Computed values

At the r²SCAN level, SrIn2Se4 in Cccm, orthorhombic shows a volume of 29.8 Å³/atom. At the r2SCAN+D3(BJ) level, GaAlB2N4 in Cm, monoclinic (-2% isotropic strain within the (100) plane) shows a volume of 8.0 Å³/atom. According to PET-OMat-S (machine-learned potential), MnCoC2O6 in R-3, rhombohedral (-1.5% isotropic strain within the (0001) plane) has a volume of 10.1 Å³/atom. According to r²SCAN, SnSi3 in P3m1, trigonal (under 3 GPa) has a volume of 22.5 Å³/atom. At the rSCAN level, iridium (under 5 GPa) shows a volume of 14.0 Å³/atom. Experiment gives Ir (Fm-3m) at ambient pressure a volume of 14.15 Å³/atom (diffraction). At the MACE-MPA-0 (machine-learned potential) level, Li4SnSiP4 in Amm2, orthorhombic (remark: doubtful: it relaxed to a cell whose proportions differ from the given one's by over 8%) shows a volume of 18.3 Å³/atom. According to GGA-PBEsol, Pd2GeSi in Pmc21, orthorhombic ([001] axis strained uniaxially by -1%) has a volume of 15.1 Å³/atom. According to MACE-MPA-0 (machine-learned potential), ZrMoRu2N2 in P4mm (at 2 GPa) (remark: doubtful: it relaxed to a cell whose proportions differ from the given one's by over 8%) has a volume of 12.8 Å³/atom. At the MACE-MPA-0 (machine-learned potential) level, HfVO4 in Cmmm, orthorhombic shows a volume of 11.6 Å³/atom. At the SevenNet-0 (machine-learned potential) level, Si3C in P-4m2, tetragonal (+1.2% isotropic strain within the (001) plane) (remark: doubtful: it relaxed to a cell whose proportions differ from the given one's by over 8%) shows a volume of 14.6 Å³/atom. According to PET-OMat-S (machine-learned potential), Fe3CoPt4Ag4 in Pmm2 has a volume of 15.2 Å³/atom. At the PET-MAD-S 1.6 (machine-learned potential) level, CoNi3Si8 in Pmmm, orthorhombic (-1% isotropic strain within the (001) plane) shows a volume of 12.6 Å³/atom. According to SevenNet-l3i5 (machine-learned potential), TiSiC2 in P3m1, trigonal (P3m1 ordering, 12% unlike pairs) has a volume of 11.7 Å³/atom. At the rigid-ion Morse (force field) level, Mg2ZnO3 in P-3m1, trigonal shows a volume of 9.4 Å³/atom. According to MACE-MPA-0 (machine-learned potential), Mg2HfSiO6 in R3, rhombohedral has a volume of 10.3 Å³/atom. According to PET-OMat-S (machine-learned potential), TiWSe5 in Pmn21 (at 2.5 GPa) has a volume of 28.8 Å³/atom.